HSE06 predicts that NiCoAl3 in #156 has a computed band gap of 0.00 eV.
HSEsol gives wolframite WNiO4 a computed band gap of 3.23 eV. As measured, WNiO4 (P2/c) has an optical gap of 3.0 eV (from a Tauc plot that assumes an indirect gap, at room temperature, by optical absorption, on a platelet of compacted powder).
HSE06 gives Cu3CoSc4 in #123 (-1.2% biaxial strain in the (001) plane) a computed band gap of 0.00 eV.
HSE06 gives PbGe2Cl6 in #12 a computed band gap of 3.65 eV.
HSE12s gives Mo2ZrSiC4 in #156 a computed band gap of 0.00 eV.
HSE06 predicts that Bi2Se3 in Pccn has a computed band gap of 1.73 eV. When Bi2Se3 (tetradymite, R-3m) is measured, the band gap is 0.27 eV (298 K).
HSE06 gives Ga3InPAs2Sb in #1 a computed band gap of 0.91 eV.
HSE06 predicts that Sc2YAlN4 in P4mm (on the lattice of Sc2InAlN4) has a computed band gap of 0.90 eV.